First-principles data

Task: estimate the MACE-MPA-0 (machine-learned potential) result for TaNbCr4 (P63mc).
Answer: energy of mixing from TaCr2 and NbCr2 in the P63/mmc structure 3.287 meV/atom

Q: What does PBEsol give for a (010)-oriented Ge4 Si1 Sn1 surface (Imm2, #44) (8.2-Å-thick slab passivated with hydrogen)?
A: The distance between the film's outermost nuclei other than H is 6.194 Å and the shortest distance between two atoms other than H is 2.428 Å.

Q: What does PBE give for the sodium barium palladium hydride NaBaPdH₃ (P6₃/mmc, #194)?
A: The calculated band gap is 1.39 eV.

Q: What does PET-OMat-S (machine-learned potential) give for CoNiAl₂ intermetallic (P2₁, #4)?
A: The formation energy is -0.52 eV per atom.

Task: estimate the rev-vdW-DF2 result for a two-dimensional structure of Ge1 Pb1 S3 (P2₁/c, #14) (number of layers: 1).
Answer: ionization potential 6.10 eV

Task: estimate the PBEsol result for a (110)-oriented cubic zinc sulfide surface (11.4 Å thin film).
Answer: surface energy 0.53 J/m²

Task: estimate the PBE result for S2 Te1 Zr3 (R32, #155).
Answer: formation energy -1.28 eV per atom

Task: estimate the PBEsol+D3(BJ) result for silica (Cc, #9).
Answer: calculated smallest direct gap 6.421 eV
In experiments on SiO2 (P42/mnm), the optical gap is 8.75 eV (single crystal, 290 K, optical absorption threshold).

Q: What does LDA give for the point defect Pb_{In} in indium monosulfide (P6₃/mmc, #194) (on 1 of 16 sublattice sites) (remark: doubtful: the moment doesn't fit the electron count, so bands are partly filled on this k-mesh)?
A: The net spin moment of the cell is 0.634 μB and the largest spin moment on one atom is 0.192 μB.

Task: estimate the PBEsol result for the neutral point defect Liᵢ in cubic magnesium silicide (24 atoms/cell).
Answer: largest shift of a host atom 0.081 Å

Q: What does PBEsol give for a (110)-oriented rock-salt sodium hydride surface (11.9 Å thin film) (remark: doubtful: it includes the strain energy of another functional's geometry)?
A: The surface energy is 0.50 J/m².

Q: What does HSE06@PBE give for a two-dimensional structure of Bi1 F1 S2 Sr1 (P4/nmm, #129) (number of layers: 1)?
A: The calculated band gap is 1.21 eV.
In the lab, Bi1 F1 S2 Sr1 (P4/nmm) shows an optical gap of 1.07 eV (at an unstated temperature, by optical absorption, on a powder).

Q: What does PBEsol give for the zirconium titanium vanadium nitride ZrTiVN₃ (P3m1, #156)?
A: The density of states within about 0.4 eV of the Fermi level is 0.517 states/eV per atom.

Q: What does LDA give for the neutral point defect Se_{S} (site 2 of 3) in Mo1 S3 Se1 Ti1 (P3m1, #156) (24 atoms/cell) (remark: doubtful)?
A: The density of states within about 0.4 eV of the Fermi level is 0.306 states/eV per atom.

Q: What does LDA give for the (11-20) surface of TaPbSe2 (P-6m2) (5.1 Å film)?
A: The work function is 4.69 eV.

Task: estimate the LDA result for a neutral Sc vacancy (next to 3 Se and 3 Te) in a sheet of BiSc3Se2Te3S (20-atom cell, from the pure elements) (remark: doubtful: it includes the strain energy of another functional's geometry).
Answer: formation energy 4.47 eV